Calculated properties

HISS predicts that Hg2Zn3S2Te3 (Imm2) has a cell volume per atom of 27 A^3/atom.

HSE gives Si$_7$C (P$\bar{4}$m2) (+0.5% isotropic strain within the (001) plane) (remark: doubtful) a calculated smallest direct gap of 0.333 eV.

r2SCAN+D3(BJ) predicts that Mo$_3$S$_3$Se$_2$Te (P3m1) (+1.6% uniaxial deformation along [1$\bar{1}$00], cell otherwise fixed) has an average nearest-neighbor distance ⟨d$_{NN}$⟩ of 2.484 Å, a minimum distance from S to its nearest neighbors of 2.408 Å and a longest center-to-vertex distance in the S coordination polyhedron of 2.442 Å.

r²SCAN gives ZrVAg (P4/nmm) (at 7.5 GPa) a volumetric strain of -5.504 %.

r2SCAN+SOC gives rock salt ZnTe (Fm$\bar{3}$m) an average DOS within approximately ±0.2 eV of the Fermi level of 0.494 states/eV per atom.

GGA-PBEsol predicts that Cd$_4$Zn$_2$SeS$_3$Te$_2$ (C2) has a cell volume per atom of 26 A^3/atom.

r2SCAN+rVV10 predicts that 1T-TaSe2 (P-3m1) has an average DOS within approximately ±0.2 eV of the Fermi level of 0.512 states/eV per atom and a ⟨v$_F$⟩ of 5.284 10⁵ m/s.

Measurements on AgGaTe2 (I-42d) find a band gap of 1.31 eV (chalcopyrite, 300 K, direct). HSE predicts that AgGaTe2 (I-42d) has a calculated band gap E$_g$ of 1.2 eV.

r²SCAN gives Li$_2$AlIrO$_4$ (P2/m) (+1% isotropic strain within the (100) plane) a lattice parameter a of 5.004 Å, a b-axis lattice constant of 2.961 Å, a cell parameter along the c axis of 5.217 Å, a density of 6.806 g/cm³, an average nearest-neighbor distance ⟨d$_{NN}$⟩ of 1.996 Å and a minimum distance from O to its nearest neighbors of 1.887 Å.

HSE gives NiCuSn4 (P4/mmm) an average DOS within approximately ±0.4 eV of the Fermi level of 0.340 states/eV per atom.

TM predicts that Co$_3$Si (P6$_3$/mmc) (+3% isotropic strain within the (10$\bar{1}$0) plane) has a cell volume per atom of 11 A^3/atom.

r²SCAN gives InGa$_5$PSb$_5$ (P3m1) a cell volume per atom of 28 A^3/atom.

In the lab, unstrained NiS2 (pyrite, Pa-3) shows a band gap of 0.3 eV. HSE predicts that NiS2 (P-3m1) (on the lattice of NiSe2) has a calculated band gap E$_g$ of 0.0 eV.

r²SCAN predicts that WCdInF$_6$ (P312) (remark: doubtful: the cells may be in different spin or electronic states, so their differences needn't come from the stated change; without LO-TO splitting) has an ω$_{max}$(Γ) of 609 1/cm.

optB86b-vdW gives TaCoRh (C2/m) (-1.5% isotropic strain within the (001) plane) a cell volume per atom of 14 A^3/atom.

MACE-MPA-0+D3(BJ) (machine-learned potential) gives BaCoAsO$_6$ (P312) a C44 of 29.13 GPa, a Poisson's ratio (Voigt–Reuss–Hill average) of 0.330, a longitudinal wave velocity of the polycrystalline aggregate of 5.152 km/s, a transverse elastic wave velocity in the polycrystal of 2.592 km/s and a Θ$_D$ (elastic) of 363.3 K.

DD-RSH-CAM+SOC predicts that ordered MgSe$_{0.25}$Te$_{0.75}$ (I$\bar{4}$2m) has a calculated smallest direct gap of 3.430 eV.

r²SCAN gives MgSn$_4$Se$_5$ (R$\bar{3}$m) (+0.5% isotropic strain within the (0001) plane) an average DOS within approximately ±0.2 eV of the Fermi level of 0.018 states/eV per atom, an E$_{strained}$ − E$_{unstrained}$ of 0.325 meV/atom and an average in-plane stress (tensile positive) of 0.411 GPa.

HSE predicts that VWAuPt (Pmmm) has a calculated band gap E$_g$ of 0.0 eV.

LDA+SOC predicts that Zr2WN3 (C2/m) has a calculated band gap E$_g$ of 0.0 eV.

rVV10 predicts that ScIn$_2$Al (P4/mmm) has an average DOS within approximately ±0.2 eV of the Fermi level of 0.499 states/eV per atom.

HISS predicts that CaTiCu$_2$Ge (I$\bar{4}$m2) has an average DOS within approximately ±0.2 eV of the Fermi level of 0.285 states/eV per atom.

r²SCAN predicts that Na$_2$InRhCl$_6$ (R3) (constrained to the Na$_2$LiRhCl$_6$ lattice) has a maximum local spin moment of 1.659 μ_B.

Measurements on AlP (F-43m) find an electronic permittivity of 7.54, a thermal conductivity of 90 W/(m K) (zincblende, 298 K) and a refractive index of 3 (zincblende, at 500 nm). r²SCAN gives cubic AlP a one-third of the trace of the high-frequency dielectric tensor of 7.325, a lattice thermal conductivity at room temperature, averaged over x, y and z of 104.6 W m⁻¹ K⁻¹, an orientation-averaged phonon thermal conductivity at room temperature for isotopically pure material of 104.6 W m⁻¹ K⁻¹, a mean long-wavelength refractive index of 2.707 and a birefringence (n$_e$ − n$_o$) of 0.000.

GGA-PBEsol gives Cd$_3$PbSTe$_3$ (P3m1) an orientationally averaged effective hole mass (harmonic average) of 0.344 m0.

PBEsol+D3 predicts that cubic antiperovskite Sr$_3$SnO has a cell volume per atom of 26 A^3/atom.

GGA-PBEsol gives ordered Rb$_{1.25}$Li$_{0.75}$O (P$\bar{4}$3m) an orientationally averaged effective hole mass (harmonic average) of 4.188 m0 and a maximum zone-centre vibrational frequency of the computational cell of 372.9 1/cm.

r²SCAN predicts that InAl$_2$As$_2$Sb (Pm) (remark: without LO-TO splitting) has an ω$_{max}$(Γ) of 354 1/cm.

As measured, HgSe0.2Te0.8 (alloy, zincblende, F-43m) has a thermal conductivity of 0.66 W/(m K) (polycrystal, 293 K, lattice part). GGA-PBEsol predicts that ordered HgSe$_{0.2}$Te$_{0.8}$ (R3m) has a minimum optical phonon frequency ω$_{min}$ at the Γ point (imaginary modes negative) of 15.86 1/cm, a lattice thermal conductivity at room temperature, averaged over x, y and z of 1.381 W m⁻¹ K⁻¹, a κ$_{lat}$ ⊥ c at room temperature of 1.463 W m⁻¹ K⁻¹ and an orientation-averaged phonon thermal conductivity at room temperature for isotopically pure material of 1.384 W m⁻¹ K⁻¹.

GGA-PBEsol predicts that Ga$_4$CO$_4$ (I$\bar{4}$) has a static dielectric constant of 8.

r²SCAN predicts that In3AlSb3As (Cm) (-1.5% uniaxial strain along [100], other dimensions held) has an E$_{strained}$ − E$_{unstrained}$ of 2.042 meV/atom and a uniaxial tensile stress (negative in compression) of -1.393 GPa.

SCAN+rVV10 predicts that Cu2ZnSiS2Te2 (C2) (+0.75% biaxial strain in the (001) plane) has a calculated band gap E$_g$ of 1.1 eV.